Computed values

InGa<sub>2</sub>AlAs<sub>4</sub> (Pmm2), (001)-plane biaxial strain: -0.8% by PBEsol (remark: without LO-TO splitting) → highest Γ-point phonon frequency 370 1/cm
K<sub>2</sub>CaH<sub>3</sub>F (Immm), (001)-plane biaxial strain: -1% by PET-MAD-S 1.6 (machine-learned potential) (remark: without LO-TO splitting) → highest Γ-point phonon frequency 1353 1/cm
ZnTe (P4<sub>2</sub>/mnm) by r2SCAN (remark: without LO-TO splitting) → highest Γ-point phonon frequency 192 1/cm; vs measured: ZnTe (zinc blende, F-43m): highest zone-centre phonon 177 cm⁻¹ (single crystal, 300 K, off-resonance Raman)
Sc3In2GaN6 (P3m1), +2.25% shear strain between [1-100] and [0001] by r2SCAN (remark: without LO-TO splitting) → highest Γ-point phonon frequency 682 1/cm